Simulation summary

Formula, Symmetry, Case, Functional, Remark, Result, experiment
delafossite ScCuO2, "R-3m, No. 166", +2.4% uniaxial strain along [0001], DFT (PBE), doubtful, uniaxial stress σ (positive in tension) 7.275 GPa, -
Sr2NbZrO6, "P4/mmm, No. 123", -, MACE-MPA-0 (machine-learned potential), -, polycrystalline shear modulus in the Voigt-Reuss-Hill approximation 77.58 GPa; Hill Young's modulus EH 200.2 GPa; elastic stiffness constant C11 316.3 GPa; elastic stiffness constant C12 81.01 GPa; elastic stiffness constant C13 81.97 GPa; elastic stiffness constant C33 306.5 GPa, -
CdSiBi2, I-42d, -, AM05, without LO-TO splitting, maximum zone-center phonon frequency (no LO-TO splitting) 298 cm⁻¹, -
HgZn2SeTe2, "I-4m2, No. 119", -, PBEsol+D3(BJ), -, lowest zone-centre optic mode frequency (negative when imaginary) 16.73 cm⁻¹, -
Ni3Cu3Sn2, "Pmm2, No. 25", -, DFT (PBEsol), -, formation enthalpy -0.12 eV/atom, -
InGaN2, P3m1, -, PBEsol+D3(BJ), -, formation enthalpy -0.27 eV/atom, -
Si2GeSn, "P-4m2, No. 115", -1.6% uniaxial strain along [110], DFT (PBE), doubtful: the gap is so narrow that the bands may be crossed or inverted, calculated band gap 0.03 eV, -
γ-TiFeH2, "Cmmm, No. 65", -, DFT (PBE), doubtful, formation enthalpy -0.24 eV/atom, -
NbW3O8, "Cm, No. 8", -, DFT (r2SCAN), -, mean density of states in a window of roughly ±0.4 eV centred on EF 0.292 states/eV per atom, -
TaPtTe4, P2/m, -, optB88-vdW, -, average volume per atom 29.2 Å^3/atom, -
Hg2ZnTe3, "C2, No. 5", -, DFT (PBEsol), without LO-TO splitting, maximum zone-center phonon frequency (no LO-TO splitting) 198 cm⁻¹, -
TiSiO4, "P63mc, No. 186", -, SevenNet-l3i5 (machine-learned potential), without LO-TO splitting, maximum zone-center phonon frequency (no LO-TO splitting) 1058 cm⁻¹, -
Hg6S5Se, "P3m1, No. 156", -, DFT (PBEsol), -, bulk modulus B0 58 GPa, -
LaNi3, "R-3m, No. 166", -1% uniaxial strain along [1-100], DFT (PBEsol), -, E_strained − E_unstrained 0.508 meV/atom; uniaxial stress σ (positive in tension) -1.200 GPa, -
cubic BaZrO3, "Pm-3m, No. 221", -, MACE-MPA-0+D3(BJ) (machine-learned potential), -, average volume per atom 15.2 Å^3/atom, volume = 14.73 Å³/atom (diffraction)
InGaAl2O6, "Cm, No. 8", -3% uniaxial strain along [100], HSE06@PBE, -, calculated band gap 3.92 eV, -
PtOTe, "P3m1, No. 156", -, rev-vdW-DF2, -, elastic stiffness constant C44 12.42 GPa, -
Cs2PbSnCl6, "P4/mmm, No. 123", -, PET-OMAD-S (machine-learned potential), -, formation enthalpy -1.51 eV/atom, -
Fe2ScIn3S8, R-3m, -, RPBE, -, mean density of states in a window of roughly ±0.4 eV centred on EF 0.371 states/eV per atom; spin polarization near the Fermi level -98.71 %; maximum local spin moment 3.195 μB, -
zinc blende GaP, "F-43m, No. 216", -, DFT (PBE), -, formation enthalpy -0.43 eV/atom, "formation enthalpy = -103 kJ/mol (from red phosphorus, at 298 K, by solution calorimetry in liquid tin)"
TaW2Mo2C5, "P3m1, No. 156", at 3 GPa, DFT (PBEsol), -, mean density of states in a window of roughly ±0.2 eV centred on EF 0.287 states/eV per atom, -
Co2Pd2GeSi3, "Pm, No. 6", -, DFT (PBEsol), -, crystal density 7.663 g cm⁻³; average nearest-neighbour interatomic distance 2.311 Å; a-axis length 5.363 Å; cell length b 3.249 Å; c 6.064 Å; angle between the a and c axes of the conventional cell 90.38 deg, -
ZrPtSi, "F-43m, No. 216", -, optB88-vdW, -, bulk modulus B0 154 GPa, -
As2Se3, -, "two-dimensional structure, on the lattice of As2S3", DFT (PBE), -, EA 3.79 eV, -